Calculations on magnetoplumbite-type CaAl12O19 with r²SCAN yield a K of 216 GPa.
With r²SCAN, we obtain for AgO in P42/mmc, #131 a volume per atom of 15 Å³ per atom. Experiment gives AgO (C2/c) a volume of 13.31 Å³/atom (diffraction).
With r²SCAN, we obtain for Zn3Al2S6 in R3, #146 (temp. 300 K) a third- to second-order force ratio F3/F2 in percent at classical thermal displacements of 19, a % of heat-carrying phonon scattering from 4ph processes of 8 and a wave-like tunneling share of κL in percent of 1.
With r2SCAN+rVV10, we obtain for trigonal Se a phonon contribution to the Helmholtz free energy (T = 50 K) of 23 meV atom⁻¹, a phonon contribution to the Helmholtz free energy (T = 100 K) of 16 meV atom⁻¹, a phonon contribution to the Helmholtz free energy (T = 200 K) of -11 meV atom⁻¹, a phonon contribution to the Helmholtz free energy (T = 298 K) of -49 meV atom⁻¹, a phonon contribution to the Helmholtz free energy (T = 600 K) of -209 meV atom⁻¹ and a phonon contribution to the Helmholtz free energy (T = 1000 K) of -481 meV atom⁻¹.
With r2SCAN+rVV10 and r2SCAN, we obtain for ZrSnF6 in P2/c, #13 a Frohlich constant for electrons of 5.76, a Fröhlich coupling constant α for holes of 5.50 and an average LO phonon energy of 51 meV.
Calculations on electrons in YBi(AsO4)2 in I-4m2 with r2SCAN+SOC yield a S (900 K, doping 1e+18 cm⁻³) of -676 μV K⁻¹, a S (900 K, doping 1e+19 cm⁻³) of -478 μV K⁻¹, a S (900 K, doping 1e+20 cm⁻³) of -283 μV K⁻¹ and a S (900 K, doping 1e+21 cm⁻³) of -112 μV K⁻¹.
With r2SCAN+SOC, we obtain for holes in Ga2GeS in I-42d (remark: The undoped crystal's own electrons and holes change the coefficient by 10 μV/K or more up to 10¹⁸ per cm³ at 900 K, and the second set's often at heavier doping and lower temperature too. Those values hang on the gap, and on giving electrons and holes the same relaxation time. r2SCAN usually makes a gap too narrow. HSE06 gives these bands a gap of 1.54 eV) a S (900 K, doping 1e+18 cm⁻³) of 760 μV K⁻¹, a S (900 K, doping 1e+19 cm⁻³) of 572 μV K⁻¹, a S (900 K, doping 1e+20 cm⁻³) of 375 μV K⁻¹ and a S (900 K, doping 1e+21 cm⁻³) of 186 μV K⁻¹.
With r²SCAN, we obtain for YAg3F7 in Cm, #8 (remark: has imaginary modes; without LO-TO splitting) a highest Γ-point phonon frequency of 452 cm^-1.